{"compound": "rutile HfO2", "method": "r2SCAN", "calculated energy gap [eV]": 4.44, "measured": "HfO2 (monoclinic, P21/c): band gap = 6.0 eV (approximate)"}
{"compound": "Cd3BeS3Se", "space_group": "R3m", "method": "PBEsol", "average volume per atom [A^3/atom]": 22.3}
{"compound": "CoBi2GeO6", "space_group": "R3", "system": "(0001) plane strained biaxially by -2.25%", "method": "PBE", "net magnetic moment μ [μB per atom]": 0.30}
{"compound": "NiCu", "space_group": "Pmmn", "method": "RPBE", "largest atomic spin magnetic moment [μB]": 0.393}
{"compound": "Sn3Si2", "space_group": "Cm", "method": "GFN1-xTB (tight binding)", "average volume per atom [A^3/atom]": 28.4}
{"compound": "ordered In0.5Ga0.5N", "space_group": "P3m1", "system": "-0.75% uniaxial deformation along [1-100]", "method": "PBEsol", "remark": "doubtful: the gap is so narrow that the bands may be inverted", "directionally averaged hole effective mass (harmonic mean) [m_e]": 0.143}
{"compound": "ordered MoSe0.25Te1.75", "space_group": "Pm", "system": "(001) plane strained biaxially by +3%", "method": "rev-vdW-DF2", "remark": "doubtful", "directionally averaged hole effective mass (harmonic mean) [m_e]": 1.415, "energy difference ΔE with respect to the unstrained lattice [meV atom⁻¹]": 20.09}
{"compound": "Cu2PbO2", "space_group": "C2/c", "system": "+2.25% shear, axes [100] and [010]", "method": "PBE", "average nearest-neighbor distance ⟨dNN⟩ [Å]": 1.954, "min. Pb–1NN distance [Å]": 2.313, "longest Pb–neighbour distance in the first coordination sphere [Å]": 2.538}
{"compound": "Li2HfMoO6", "space_group": "C2", "system": "(010) plane strained biaxially by -2.4%", "method": "PBE", "lattice parameter a [Å]": 4.976, "length of lattice vector b [Å]": 9.898, "lattice parameter c [Å]": 5.004, "crystallographic density Dx [g/cm^3]": 5.273, "average nearest-neighbor distance ⟨dNN⟩ [Å]": 1.939, "min. Hf–1NN distance [Å]": 2.020}
{"compound": "SrAg2ZrSe4", "space_group": "Cmm2", "method": "PBE", "remark": "doubtful", "relative permittivity εr (electronic contribution, averaged over directions)": 8.256}
{"compound": "PdNiIn2Sn4", "space_group": "P-3m1", "method": "SevenNet-l3i5 (machine-learned potential)", "average volume per atom [A^3/atom]": 24.0}
{"compound": "Ni", "method": "revTPSS", "net magnetic moment μ [μB per atom]": 0.67, "measured": "saturation moment per atom = 0.616 μB (fcc, ground state, T = 0)"}
{"compound": "KBr", "space_group": "Fm-3m", "system": "constrained to the KI lattice", "method": "SevenNet-0 (machine-learned potential)", "aggregate compressional wave velocity VP [km/s]": 1.817, "polycrystalline shear wave velocity [km/s]": 0.986, "θD^el [K]": 90.97, "measured": "unstrained KBr (Fm-3m): longitudinal speed of sound = 3.08 km/s (298 K), Debye temperature = 180 K (calorimetric, Debye fit near T = 0.3 theta); unstrained KBr (NaCl structure, Fm-3m): transverse speed of sound = 1.685 km/s (polycrystal, derived from elastic constants and density, VRH average)"}
{"compound": "hexagonal LaCl3", "system": "external pressure of 2 GPa", "method": "revPBE", "calculated direct band gap [eV]": 4.123, "measured": "LaCl3 (P63/m) at ambient pressure: band gap = 7.0 eV"}
{"compound": "CaCuSe2", "space_group": "P4/mmm", "method": "PBE", "compression modulus [GPa]": 51}
{"compound": "BaLa2TiO6", "space_group": "R32", "system": "at 8 GPa", "method": "LDA", "average volume per atom [A^3/atom]": 15.4}
{"compound": "KBiHf2O6", "space_group": "Amm2", "method": "PBEsol", "conduction-band effective mass [m_e]": 1.07}
{"compound": "MgLa2Ni2", "space_group": "P4/mbm", "system": "(001) plane strained biaxially by +2%", "method": "PBEsol", "average volume per atom [A^3/atom]": 22.0}
{"compound": "rocksalt BN", "method": "r2SCAN", "crystallographic density Dx [g/cm^3]": 3.868, "average nearest-neighbor distance ⟨dNN⟩ [Å]": 1.747, "lattice parameter a [Å]": 3.493, "mean distance d_avg of the 6 nearest atoms from the B site [Å]": 1.747, "measured": "BN (phase not stated): density = 2.25 g/cm³ (ceramic, 0 to 5% porosity)"}
{"compound": "LaNiIn2", "space_group": "Cmcm", "method": "PBE", "net magnetic moment μ [μB per atom]": 0.00}
{"compound": "beta-tridymite SiO2", "space_group": "P6_3/mmc", "method": "PBEsol", "conduction-band effective mass [m_e]": 0.58, "measured": "SiO2 (amorphous): electron mass = 0.5 m_e (film, tunnelling effective mass, thermally grown thin oxide, Fowler-Nordheim tunnelling)"}
{"compound": "half-Heusler TiPtGe", "system": "(001) plane strained biaxially by +0.8%", "method": "GW (G₀W₀@PBEsol)", "calculated direct band gap [eV]": 2.153}
{"compound": "Al2AsSb", "space_group": "P3m1", "system": "+2% biaxial strain in the (0001) plane", "method": "PET-OMAD-S (machine-learned potential)", "remark": "without LO-TO splitting", "ω_max(Γ) [cm^-1]": 338}
{"compound": "Co2PtPd", "space_group": "Pmmm", "method": "revPBE", "net magnetic moment μ [μB per atom]": 1.13}
{"compound": "Ti2CO6", "space_group": "C222", "method": "MACE-MPA-0 (machine-learned potential)", "formation energy from the elements [eV/atom]": -2.44}
{"compound": "ordered Ta0.25Nb0.75O2", "space_group": "Cmmm", "system": "+3.6% shear, axes [010] and [100]", "method": "PBEsol", "remark": "doubtful: this method may have relaxed the cell to another structure than the given one", "density of states within about 0.4 eV of the Fermi energy [states/eV per atom]": 0.461}
{"compound": "wurtzite GaN", "space_group": "P63mc", "system": "-1% uniaxial strain along [11-20]", "method": "Stillinger-Weber (force field)", "average volume per atom [A^3/atom]": 11.4, "measured": "unstrained GaN (P63mc): volume = 11.52 Å³/atom (diffraction)"}
{"compound": "AgBiO2", "space_group": "C2/c", "method": "MACE-MPA-0 (machine-learned potential)", "remark": "without LO-TO splitting", "ω_max(Γ) [cm^-1]": 361}
{"compound": "CaHfPd4P4", "space_group": "C2/m", "system": "-2% uniaxial deformation along [010]", "method": "PBE", "remark": "doubtful: the cell's symmetry or starting geometry may have kept it from a lower structure", "lattice parameter a [Å]": 11.12, "lattice parameter c [Å]": 7.975, "crystallographic density Dx [g/cm^3]": 7.827, "average nearest-neighbor distance ⟨dNN⟩ [Å]": 2.397, "min. Pd–1NN distance [Å]": 2.335, "longest Pd–neighbour distance in the first coordination sphere [Å]": 3.050}
{"compound": "TiTaO4", "space_group": "Cmmm", "method": "r2SCAN", "density of states within about 0.2 eV of the Fermi energy [states/eV per atom]": 0.441, "spin polarization near the Fermi level [%]": 72.30, "largest atomic spin magnetic moment [μB]": 0.501}
{"compound": "Pb2TiSnO6", "space_group": "I4mm", "method": "PBEsol", "calculated direct band gap [eV]": 2.091}
{"compound": "η2-AlCu", "system": "(100) plane strained biaxially by +1.6%", "method": "PET-OMat-S (machine-learned potential)", "energy difference ΔE with respect to the unstrained lattice [meV atom⁻¹]": 4.630, "⟨σ∥⟩ (tension positive) [GPa]": 3.251}